DFT results

## brucite (MgH2O2)
PBE+D3(BJ) results
bulk modulus B: 57 GPa
lab value: bulk modulus = 39.6 GPa (brucite (CdI2-type, trigonal), 300 K, synchrotron powder X-ray diffraction under pressure)

## Cd1 Se3 Zn2 (space group I-4m2)
PBEsol results
bulk modulus B: 60 GPa

## rock-salt SrSe, -2.4% [110] uniaxial strain
PBEsol results
bulk modulus B: 48 GPa
lab value: unstrained SrSe (Fm-3m): bulk modulus = 45.2 GPa (powder)

## Co1 Ta2 (space group I4/mcm)
PBEsol results
bulk modulus B: 241 GPa

## zircon-type LuAsO4
PET-OMAD-S (machine-learned potential) results
bulk modulus B: 118 GPa

## vacancy-ordered double perovskite Cs2TeCl6
PBEsol results
bulk modulus B: 11 GPa

## CdS (space group P63/mmc)
PET-OMAD-S (machine-learned potential) results
bulk modulus B: 78 GPa
lab value: CdS (wurtzite, P63mc): bulk modulus = 62.7 GPa

## cubic BaF2 (space group Fm-3m)
LDA results
bulk modulus B: 73 GPa
lab value: bulk modulus = 58.06 GPa (298 K, ultrasonic)

## Al1 Ru2 W1 (space group Fm-3m)
LDA results
bulk modulus B: 293 GPa

## Co1 Si1 V1 (space group F-43m)
PET-OMAD-S (machine-learned potential) results
bulk modulus B: 196 GPa

## α-Sn, -0.5% (001) biaxial strain
PBEsol results
bulk modulus B: 43 GPa
lab value: unstrained Sn (α (diamond cubic), Fd-3m): bulk modulus = 42.6 GPa

## O3-LiCoO2
PET-OMAD-S (machine-learned potential) results
bulk modulus B: 156 GPa
lab value: bulk modulus = 149 GPa

## As1 La2 P1 (space group P4/mmm)
PBEsol results
bulk modulus B: 74 GPa

## InAlP2 (space group P3m1), -3% biaxial strain in the (0001) plane
PBEsol results
bulk modulus B: 90 GPa

## Nb1 Si1 Zr1 (space group P3m1)
PBEsol results
bulk modulus B: 128 GPa

## Al1 B1 N2 (space group R3m)
PBEsol results
bulk modulus B: 253 GPa

## Ga1 Ni1 (space group Pm-3m), at the lattice parameters of RuGa
r2SCAN results
bulk modulus B: 92 GPa

## VW2MoC4 (space group Pmm2)
SevenNet-0 (machine-learned potential) results
bulk modulus B: 351 GPa

## I4 K3 Li1 (space group Pm-3m)
PBE results
bulk modulus B: 12 GPa

## defect chalcopyrite HgGa2Te4 (space group I-4)
PET-OMAD-S (machine-learned potential) results
bulk modulus B: 29 GPa

## L12 ZrAl3 (space group Pm-3m)
PBEsol results
bulk modulus B: 109 GPa

## zinc-blende BP, pressurized to 20 GPa
PBEsol results
bulk modulus B: 240 GPa
lab value: BP (cubic, F-43m) at ambient pressure: bulk modulus = 165 GPa

## Te2 W1 (space group R3m)
rev-vdW-DF2 results
bulk modulus B: 40 GPa

## rock-salt ScP (space group Fm-3m)
PBEsol results
bulk modulus B: 105 GPa